Ga$_{7}$Hg$_{16}$Ag$_{8}$GdS$_{32}$ (space group P$\bar{4}$2m) was studied in HSEsol (remark: the magnetic order is undecided), where its net moment equals 0.11 μB/atom.

Ir$_{7}$Rh$_{3}$Ni$_{2}$W$_{4}$ (space group Pm) was studied in r2SCAN, where its density equals 18.64 g/cm³, its energy above competing phases equals 0 meV/atom, its cohesive energy equals 7.03 eV/atom and its states at Fermi level equals 0.63 per eV per atom.

Within HSE06, Al$_{2}$ScLuO$_{6}$ (space group P2$_{1}$/m) is found to have a static permittivity of 17.8.

The (1 0 0) surface plane of ZrLa$_{2}$CaO$_{6}$ (space group P2$_{1}$/c) was studied in r2SCAN, where its surface energy equals 1.21 J/m2.

Within r2SCAN, Ga$_{2}$Pt$_{3}$Er (space group P6$_{3}$/mmc) is found to have a volume of 16.8 Å³/atom.

OsSr$_{2}$O$_{6}$ (space group P4$_{2}$/mnm) was studied in r2SCAN, where its volume equals 15.7 Å³/atom.

BiO$_{2}$ (bismuth dioxide) (space group Pna2$_{1}$) was studied in r2SCAN, where its electron self-trapping energy equals 0.09 eV and its depth of the self-trapped electron's level equals 0.66 eV.

RhKTe (space group P4/nmm) was studied in r2SCAN+rVV10, where its shear modulus equals 15 GPa and its Young's modulus equals 39 GPa.

Within r2SCAN, Sc2Ni21B6 (space group Fm-3m) is found to have an energy of formation of -0.36 eV/atom.

The (0001) surface of Zr8N9 (space group P63/mmc) was studied in r2SCAN, where its work function equals 5.49 eV.

In$_{2}$SeS (space group Pmn2$_{1}$) was studied in r2SCAN, where its electronic permittivity by r2SCAN equals 9.35.

Within r2SCAN, AuBe5-type Ni$_{5}$Zr is found to have a shear modulus of 98 GPa and a Young's modulus of 252 GPa. Measurements on Ni5Zr (F-43m) find a Young's modulus of 250.2 GPa (polycrystal, film, nanoindentation).

Lu2BeO4 (space group Pnma) was studied in HSE06, where its calculated least direct gap equals 5.46 eV and its calculated band gap with spin-orbit coupling equals 5.43 eV.

Within r2SCAN+rVV10, GaRbTe$_{2}$ (space group C2/c) is found to have an energy of formation of -0.85 eV/atom.

Within r2SCAN, TbP$_{5}$O$_{14}$ (space group P2$_{1}$/c) (remark: 4f moments left out) is found to have a net moment of 0.00 μB/atom.

The (1 3 1) surface plane of AlTa$_{5}$C$_{6}$ (space group C2/m) was studied in r2SCAN, where its surface energy equals 1.71 J/m2.

BiInO$_{3}$ (bismuth indate) (space group R$\bar{3}$) was studied in vdW-DF3-opt2, where its density equals 8.47 g/cm³ and its energy above competing phases equals 61 meV/atom.

The (10$\bar{1}$0) surface plane of high-temperature hexagonal barium aluminate was studied in r2SCAN+rVV10, where its surface energy equals 1.49 J/m2.

Within r2SCAN, the (110) surface of Cs2P2S6 (space group Immm) is found to have an ionization energy of 5.29 eV.

Within r2SCAN, the (0 1 0) surface plane of Sn$_{3}$Ca$_{9}$Na$_{2}$O$_{4}$ (space group Cmmm) (remark: on (010), N next to Ca, H to Ca, Na and O) is found to have a barrier to splitting adsorbed NH3 in r2SCAN of 0.11 eV and a transition-state energy for splitting NH3 in r2SCAN of -0.66 eV.

Within r2SCAN, AlRu$_{2}$Fe$_{2}$Ti$_{2}$SiH (space group Pmmm) (remark: the magnetic order is undecided) is found to have a largest atomic moment of 0.43 μB, a magnetisation of 0.00 T, a size of the spin polarisation at Fermi level of 0.00 % and a lead of parallel spins over the best other order of -1 meV per magnetic atom.

Within HSE06, GaAlO3 (space group R32) is found to have a calculated band gap of 6.06 eV. Experiment gives GaAlO3 (alloy, R-3c) a band gap of 6.45 eV (film, XPS energy-loss onset).

Within r2SCAN, AlTi$_{2}$GeSi$_{2}$ (space group Amm2) is found to have a density of 4.66 g/cm³, an energy above competing phases of 10 meV/atom, a cohesive energy of 4.89 eV/atom and a states at Fermi level of 0.33 per eV per atom.

Within r2SCAN+rVV10, Ag$_{6}$Ge$_{2}$SiS$_{9}$ (space group Cc) is found to have a calculated band gap of 1.54 eV.

Al$_{2}$Mg$_{3}$N$_{4}$ (space group P6$_{3}$/mmc) was studied in HSE06, where its net moment equals 0.00 μB/atom.

An interstitial H atom in V$_{8}$Sc$_{12}$C$_{19}$ (space group R$\bar{3}$m) was studied in LDA, where its binding energy of one added H atom equals 1.52 eV, its volume that one added H atom takes up equals -0.9 Å³ and its change of the cell's net moment with one H atom added equals 0.00 μB.

YCu3V4O12 (space group Im-3) was studied in r2SCAN, where its volume equals 9.7 Å³/atom.

The (1 1 0) surface plane of In$_{3}$TlSe$_{4}$ (space group I422) was studied in r2SCAN+rVV10 (remark: may be polar), where its surface energy equals 0.65 J/m2.

Within PBEsol, the (1 0 $\bar{1}$) surface plane of Nd$_{5}$NSe$_{4}$ (space group C2/m) is found to have a surface energy of 0.60 J/m2.

Nb$_{5}$Bi$_{2}$Na$_{7}$O$_{21}$ (space group R$\bar{3}$) was studied in r2SCAN, where its net moment equals 0.00 μB/atom.

Within r2SCAN, CuNi$_{5}$B$_{6}$ (space group Amm2) is found to have a volume of 8.1 Å³/atom.

Ba$_{4}$CsO$_{4}$ (space group Cmcm) was studied in r2SCAN+rVV10, where its calculated band gap equals 0.00 eV.